CH4N2Se (Pmc21) (at 1 GPa) was studied in HSE06+D3 (remark: doubtful: two programs disagree under rVV10), where its b-axis lattice constant equals 5.646 angstrom and its c lattice constant equals 7.312 angstrom.

perfluoronaphthalene (C₁₀F₈) (at 1 GPa) was studied in r2SCAN+D3(BJ), where its b-axis lattice constant equals 6.070 angstrom, its ρ_calc equals 2.243 g/cm3, its mean nearest-neighbour distance equals 1.338 angstrom, its min. F–1NN distance equals 1.324 angstrom and its longest F–neighbour distance in the first coordination sphere equals 1.334 angstrom.

PtC2O4 (P21/c) was studied in r2SCAN+rVV10 (remark: doubtful: two programs disagree under rev-vdW-DF2), where its b-axis lattice constant equals 6.970 angstrom.

Within r2SCAN+D3(BJ), C₂₀H₁₆Cl₄Cu₄N₄ (P1̄, #2) is found to have a b-axis lattice constant of 9.293 angstrom, a c lattice constant of 9.402 angstrom, a ρ_calc of 2.201 g/cm3 and a mean nearest-neighbour distance of 1.296 angstrom. Experimentally, C20H16Cl4Cu4N4 (P-1) has a = 7.425, b = 9.423, c = 9.496 Å (293 K, X-ray diffraction, on the paper's own axes).

HInS (Pm, #6) was studied in rev-vdW-DF2 (remark: doubtful), where its b-axis lattice constant equals 10.48 angstrom.

Within r2SCAN+D3(BJ), C₆F₆ (P2₁/c, #14) (remark: doubtful: two programs disagree under rVV10) is found to have a b-axis lattice constant of 3.614 angstrom.